DFT results

Sr2PtAl in R3m, -1.2% biaxial strain in the (0001) plane | LDA | density of states within about 0.2 eV of the Fermi level: 0.774 states/eV per atom | mean Fermi velocity: 4.226 10⁵ m/s
Mn5Fe in Cm, -0.8% biaxial strain in the (100) plane | r²SCAN+rVV10 | density of states within about 0.2 eV of the Fermi level: 1.157 states/eV per atom
defect chalcopyrite Ga$_2$HgSe$_4$, +3% axial strain along [001] at fixed cross-section | AM05 | electron effective mass: 0.11 m_e
monoclinic NbBiCa$_2$O$_6$ in C2/m | PBEsol | electron effective mass: 0.47 m_e
tetragonal AlFe$_2$RuC in P4/mmm, uud state | WC | magnetic moment: 0.1 μB/atom
MnAu8Cu2 in C2/m | r2SCAN | formation energy: -0.1 eV/atom
triclinic C$_{16}$H$_{20}$S$_2$ in P-1 | rVV10 (remark: doubtful: the cell isn't fully relaxed) | calculated smallest direct gap: 2.446 eV
monoclinic AuKPSe$_3$ in C2/m, uniaxially strained by +1.2% along [100] | HSE06 | calculated smallest direct gap: 2.067 eV | energy relative to the unstrained cell: 0.136 meV/atom | uniaxial stress, positive in tension: 0.169 GPa [expt.: unstrained AuKPSe3 (C2/m): band gap = 1.93 eV (powder, 295 K, diffuse reflectance absorption edge)]
tetragonal ScLaCd$_6$ in P4/mmm, +1.6% biaxial strain parallel to (001) | HSE06 | calculated band gap: 0.0 eV
tetragonal AlCoFe in I4mm | r2SCAN (remark: doubtful) | bulk modulus: 150 GPa
tetragonal S in I4/mmm | r²SCAN+D3(BJ) | volume: 22 Å³/atom [expt.: S (Fddd): volume = 25.78 Å³/atom (diffraction)]
orthorhombic Al$_6$Rh$_2$IrCo$_2$Ru in Fmm2 | r2SCAN | calculated band gap: 0.0 eV